{"compound": "cubic ordered Mg0.75Cd0.25O", "space_group": "Pm-3m, #221", "method": "revTPSS", "ΔE_mix vs. Fm-3m MgO and Fm-3m CdO [meV atom⁻¹]": 134.4}
{"compound": "NbW2", "space_group": "Fmmm", "system": "(100) surface, 6.4 Å film", "method": "PBE", "surface energy σ [J/m^2]": 3.55}
{"compound": "tetragonal bismuthyl iodide", "method": "rev-vdW-DF2", "remark": "doubtful", "hole conductivity effective mass (directional harmonic mean) [m0]": 0.626}
{"compound": "corundum-type gallia", "measured": "Ga2O3 (β, C2/m): formation enthalpy = -260.3 kcal/mol (298 K)", "method": "PBE+D3", "remark": "doubtful: it includes the strain energy of another functional's geometry", "ΔH_f [eV atom⁻¹]": -1.85}
{"compound": "corundum-type rhodium sesquioxide", "measured": "band gap = 1.4 eV (I)", "method": "LDA", "theoretical widest DOS gap near the Fermi level E_F [eV]": 0.482, "theoretical energy separation between the highest filled and lowest empty states [eV]": 0.482}
{"compound": "monoclinic In1 O8 Sc3 Zn2", "space_group": "Cm, #8", "system": "neutral v_Sc defect (site 1 of 3), supercell size: 28 atoms, reference: pure elements", "method": "SevenNet-0+D3(BJ) (machine-learned potential)", "defect formation energy [eV]": 12.54}
{"compound": "Al4P3As", "space_group": "R3m", "method": "PBE+D3", "hole conductivity effective mass (directional harmonic mean) [m0]": 0.339}
{"compound": "hexagonal B1 Cr1 Ti1", "space_group": "P-62m, #189", "system": "Cl_B defect (next to 6 Cr and 3 Ti), with 11.1% chlorine", "method": "PBEsol", "DOS within ~0.4 eV of E_F [states/eV per atom]": 0.664, "spin polarization near the Fermi level [%]": -4.14, "M_tot per cell [μ_B]": 10.07, "largest single-site spin moment (m_max) [μ_B]": 1.422}
{"compound": "orthorhombic Ag2 Cu1 Sn1", "space_group": "Pmm2, #25", "system": "Au_Ag defect (site 1 of 3), with 25% gold", "method": "revPBE", "DOS within ~0.4 eV of E_F [states/eV per atom]": 0.284}
{"compound": "LiNbO3", "space_group": "C2/m", "method": "LDA", "remark": "doubtful", "hole conductivity effective mass (directional harmonic mean) [m0]": 1.351}
{"compound": "triclinic Al3 Ga4 In1 Sb8", "space_group": "P1, #1", "method": "MACE-MPA-0 (machine-learned potential)", "isotropic shear modulus μ (Hill approximation) [GPa]": 24.58, "VRH-averaged elastic modulus E [GPa]": 63.23, "highest Γ-point phonon frequency of the simulation cell [cm^-1]": 288.8, "ΔE_mix vs. Cm InGaSb2 and Cm AlGaSb2 [meV atom⁻¹]": 2.313}
{"compound": "3R-MoSSe", "space_group": "R3m", "system": "sheet, 2 layers", "method": "PBE+D3(BJ)", "remark": "doubtful", "IP [eV]": 4.40}
{"compound": "Sc2Pt3Si2", "space_group": "Pbam", "system": "(010) surface, 8.7 Å film", "method": "PBEsol", "surface energy σ [J/m^2]": 2.01}
{"compound": "InBi", "space_group": "P4/nmm", "system": "(100) surface, 12.2 Å film", "method": "PBEsol", "surface energy σ [J/m^2]": 0.51}
{"compound": "trigonal Al2 C4 Ta3 Ti3", "space_group": "P-3m1, #164", "method": "PBEsol", "DOS within ~0.4 eV of E_F [states/eV per atom]": 0.309}
{"compound": "monoclinic Al5 In2", "space_group": "C2/m, #12", "method": "PBE", "DOS within ~0.2 eV of E_F [states/eV per atom]": 0.394}
{"compound": "WRu", "space_group": "R-3m", "system": "(11-20) surface, 5.5 Å film", "method": "PBE", "E_vac − E_F [eV]": 4.37}
{"compound": "orthorhombic Al4 As2 P1 Sb1", "space_group": "Pmm2, #25", "method": "LDA", "theoretical widest DOS gap near the Fermi level E_F [eV]": 0.756, "theoretical energy separation between the highest filled and lowest empty states [eV]": 0.756}
{"compound": "tetragonal Al1 Ga1 Ni1 Pd1(110) surface", "space_group": "P4mm, #99", "system": "t_film = 4.2 Å", "method": "PBEsol", "DOS within ~0.2 eV of E_F [states/eV per atom]": 0.598}
{"compound": "orthorhombic Cd1 Mn1 S2(100) surface", "space_group": "Pmn21, #31", "system": "t_film = 8.2 Å", "method": "PBEsol", "IP [eV]": 5.03}
{"compound": "monoclinic As3 Ga4 In1 Sb2", "space_group": "Cm, #8", "method": "MACE-MPA-0 (machine-learned potential)", "bulk modulus B_0 [GPa]": 51}
{"compound": "monoclinic ordered Sn0.5Ge0.5Te(010) surface", "space_group": "Cm, #8", "system": "t_film = 8.6 Å", "method": "revPBE", "surface energy σ [J/m^2]": 0.16}
{"compound": "diamond cubic elemental tin", "measured": "volume = 34.19 Å³/atom (diffraction)", "method": "PBEsol", "average volume per atom [Å³ per atom]": 34.9}
{"compound": "tetragonal Co6 Fe1 Pt1", "space_group": "P4/mmm, #123", "system": "neutral v_Co defect (next to 8 Co and 4 Pt), supercell size: 32 atoms, reference: pure elements", "method": "PBEsol", "defect formation energy [eV]": 1.47}